Computed values

SrMgO₄ [C2] by RS-DDH → photon energy at which the absorption coefficient reaches 10 μm⁻¹ 6.644 eV, optical reflectivity at a wavelength of 589 nm 6.470 %, refractive index at 589 nm 1.682, k at 589 nm 0.000, refractive index at 193 nm 2.043, k at 193 nm 0.004
YAgSe₂ [C2/m] by r²SCAN → polycrystalline shear wave velocity 1.808 km/s, elastic Debye temperature θ_D 202.9 K
BeMg2Te3 [Cmc21] by PET-OMAD-S+D3(BJ) (machine-learned potential) → lowest q = 0 optical phonon frequency ν_opt (minus sign if imaginary) 40.89 1/cm
HfTaGe [I4/mmm] by MACE-MPA-0 (machine-learned potential) → bulk elastic modulus 162 GPa
TiNb₂Ru₄Al [R3m], 50% unlike-species pairs, R3m ordering by HSE → theoretical E_g 0.00 eV
TiNBr (titanium nitride bromide) [R-3m], -0.75% (0001) biaxial strain by HSE12 → theoretical minimum direct energy gap 2.625 eV
Fe₃PtNi₄ [C2/m], (010) plane strained biaxially by -4.5%, remaining dimensions unchanged by HSE → theoretical E_g 0.00 eV
SiC (carborundum) [P3m1] by mBJ → median of the optical transition energies 8.425 eV
MgNbOsAl [F-43m] by vdW-DF (remark: doubtful) → m_h* (harmonic average over directions) 0.517 m_0
PdCo₂Pt₅Ni₂ [P2/m] by r2SCAN+rVV10 → magnetic moment 0.79 μ_B/atom
Si7Ge2Sn5 [R3m] by HSE → theoretical E_g 0.40 eV
ScAsS₄ [I-4] by GGA-PBEsol → D_calc 2.938 g/cm³, average nearest-neighbor distance 2.238 angstrom, a-axis length 6.023 angstrom, lattice parameter c 7.733 angstrom, average Sc-site bond length (4 nearest neighbors) 2.496 angstrom
Ti₂FeAuCo₂Al₂ [P-4m2] by SevenNet-l3i5 (machine-learned potential) (remark: doubtful: it relaxed to a cell whose proportions differ from the given one's by over 8%) → average volume per atom 13.3 Å^3/atom
VSn₂Se₆ [P-31m] by LDA (remark: not the ground state; doubtful) → formation enthalpy -0.41 eV per atom
CuBiO2 [P63/mmc] by MACE-MPA-0 (machine-learned potential) → average volume per atom 17.4 Å^3/atom
C3H2F6O4S2 [P21], at 2 GPa by r2SCAN+D3(BJ) → average volume per atom 10.9 Å^3/atom [experimental value: C3H2F6O4S2 (P21) at ambient pressure: volume = 13.13 Å³/atom (294 K, diffraction)]
Au₈AgSn₂ [C2/m], -1.5% [100] uniaxial strain, lateral dimensions fixed by r²SCAN → theoretical E_g 0.00 eV
Ni₈As₂P [C2/m] by GGA-PBEsol (remark: without LO-TO splitting) → highest optical phonon frequency at Γ 401 1/cm
RhCo₃Ni₂Ga₆ [I4/mmm] by MACE-MPA-0 (machine-learned potential) → bulk elastic modulus 166 GPa
MgZnSi [P6₃/mmc] by GGA-PBEsol → average volume per atom 17.5 Å^3/atom
TiCoNi₂Ge₂ [P4mm], at the lattice parameters of TiPdNi₂Ge₂ by PBEsol+DMFT → largest paramagnetic-state d-shell local moment at long times 0.937 μ_B, maximum equal-time d-shell moment 1.638 μ_B, quasiparticle mass renormalization 1.816
Pd₃WSSe₄ [P3m1] by HSE → DOS near E_F (about ±0.2 eV) 0.312 states/eV per atom
Pb₂MgSeTe₂ [I4/mmm] by GGA-PBEsol (remark: without LO-TO splitting) → highest optical phonon frequency at Γ 252 1/cm
PdNi₃Sn₃ [Cm] by r²SCAN → average Pd-site bond length (12 nearest neighbors) 2.932 angstrom
RbCoO₂ [P6₃/mmc] by mBEEF → m_h* (harmonic average over directions) 3.618 m_0
CsNiRhCl₆ [P-31m], applied [11-20]–[1-100] shear of +4.5% by B1WC → magnetic moment 0.22 μ_B/atom
KSbF6 [R-3], on the lattice of KUF6 by HSE (remark: without LO-TO splitting) → highest optical phonon frequency at Γ 642 1/cm
RaMgSbH [P3m1] by GGA-PBEsol → m_e* 0.25 m_0
Y₂CoNi₄Sn₃ [P-4m2] by r²SCAN (remark: doubtful) → magnetic moment 0.24 μ_B/atom
TiVO4 [Pmc21], +1.5% biaxial strain in the (001) plane by GGA-PBEsol → DOS near E_F (about ±0.4 eV) 0.234 states/eV per atom, spin polarization P close to the Fermi level 70.11 %, largest local spin magnetic moment μ_spin 0.967 μ_B, ΔE vs. the undeformed cell 3.813 meV/atom, direction-averaged in-plane stress σ_ip (positive for tension) 2.724 GPa
AgHgPS₂O₂ [C2] by GGA-PBEsol → m_h* (harmonic average over directions) 0.749 m_0
MgGa₂SiAs₄ [Aem2] by SG4 → average volume per atom 22.9 Å^3/atom